{"compound": "half-Heusler IrTiSb", "space_group": "No. 216", "method": "PBEsol+DMFT", "largest persistent d-electron local moment in the paramagnet [μ_B]": 0.064, "largest unscreened (instantaneous) d-shell local moment [μ_B]": 1.566}
{"compound": "Cd2Ge2AsP3", "space_group": "C2", "method": "r²SCAN", "mean atomic volume [Å³ per atom]": 23.1}
{"compound": "rhombohedral AgLi3Cl4", "space_group": "No. 160", "system": "+2% biaxial strain parallel to (0001), zero out-of-plane strain", "method": "HSE06", "calculated smallest valence-to-conduction band gap at the same k-point [eV]": 4.197}
{"compound": "tetragonal HgLiFrS2", "space_group": "No. 119", "method": "PBEsol+SOC", "calculated smallest valence-to-conduction band gap at the same k-point [eV]": 1.018}
{"compound": "orthorhombic Mg2SO", "space_group": "No. 65", "method": "LDA", "calculated bandgap energy [eV]": 2.05}
{"compound": "monoclinic bismuth tetroxide (BiO2)", "space_group": "No. 15", "method": "optB86b-vdW", "calculated bandgap energy [eV]": 1.32, "expt.": "optical gap = 2.0 eV (at an unstated temperature)"}
{"compound": "rhombohedral ZnNiPdLa", "space_group": "No. 160", "method": "HSE12s", "lowest q = 0 optical phonon frequency ν_opt (minus sign if imaginary) [cm-1]": 79.68}
{"compound": "cubic BiAuPt6", "space_group": "No. 225", "method": "SCAN", "formation energy from the elements [eV per atom]": 0.08}
{"compound": "BaSrPdGa", "space_group": "R3m", "method": "PBEsol", "θD^el [K]": 95.44}
{"compound": "half-Heusler RhHfSb", "space_group": "No. 216", "method": "r²SCAN", "remark": "without LO-TO splitting", "highest-frequency Γ mode without LO–TO splitting [cm-1]": 202}
{"compound": "Li2YO6I", "space_group": "R-3", "system": "at 16 GPa", "method": "HSE12+SOC", "calculated bandgap energy [eV]": 6.08}
{"compound": "zinc-blende indium(III) nitride", "system": "biaxial ε∥ = -0.8%, (001) plane", "method": "HSE06", "calculated smallest valence-to-conduction band gap at the same k-point [eV]": 0.538, "expt.": "unstrained InN (zincblende, F-43m): band gap = 0.61 eV (direct)"}
{"compound": "cubic SnPd2Hf", "space_group": "No. 225", "system": "using the LiPd2Sn cell parameters", "method": "PBEsol", "calculated bandgap energy [eV]": 0.00}
{"compound": "LiLu2RuO6", "space_group": "P21/c", "system": "-2.4% uniaxial strain along [010], other dimensions held", "method": "PBEsol+DMFT", "calculated bandgap energy [eV]": 1.03}
{"compound": "orthorhombic NiRuMo2", "space_group": "No. 65", "method": "r²SCAN", "bulk resistivity at room temperature [μΩ-cm]": 13.0}
{"compound": "monoclinic Ga4Ba2TeSe7", "space_group": "No. 6", "method": "PBEsol", "calculated bandgap energy [eV]": 1.43}
{"compound": "tetragonal In2AuTi", "space_group": "No. 123", "system": "-2.4% [001] uniaxial strain", "method": "r²SCAN", "DOS within ~0.2 eV of EF [states/eV per atom]": 0.516, "Fermi-surface average of vF [10⁵ m/s]": 4.483, "energy relative to the unstrained structure [meV atom⁻¹]": 3.424, "applied uniaxial stress (σ > 0 for tension) [GPa]": -2.365}
{"compound": "tetragonal BiTi2", "space_group": "No. 139", "system": "biaxial ε∥ = +1%, (100) plane", "method": "PET-OMat-S (machine-learned potential)", "mean atomic volume [Å³ per atom]": 20.8}
{"compound": "orthorhombic SnAl2GaCo4", "space_group": "No. 47", "method": "r²SCAN+rVV10", "magnetic moment [μB per atom]": 0.26}
{"compound": "delta′-dititanium nitride", "space_group": "No. 141", "method": "AM05", "calculated bandgap energy [eV]": 0.00}
{"compound": "monoclinic Mg3BeTe4", "space_group": "No. 8", "system": "-0.5% [010] uniaxial strain", "method": "r²SCAN", "static dielectric constant κ": 7.9}
{"compound": "tetragonal AlTiSc2N", "space_group": "No. 123", "method": "MACE-MPA-0 (machine-learned potential)", "isotropic shear modulus μ (Hill approximation) [GPa]": 86.12, "VRH Young's modulus [GPa]": 206.9, "second-order elastic constant C11 [GPa]": 207.7, "second-order elastic constant C12 [GPa]": 60.22, "second-order elastic constant C13 [GPa]": 71.99, "second-order elastic constant C33 [GPa]": 216.5}
{"compound": "cubic CuTi3", "space_group": "No. 223", "method": "PBEsol", "bulk resistivity at room temperature [μΩ-cm]": 51.7}
{"compound": "BaAu2SiSe4", "space_group": "I222", "method": "PET-MAD-S 1.6 (machine-learned potential)", "formation energy from the elements [eV per atom]": -0.88}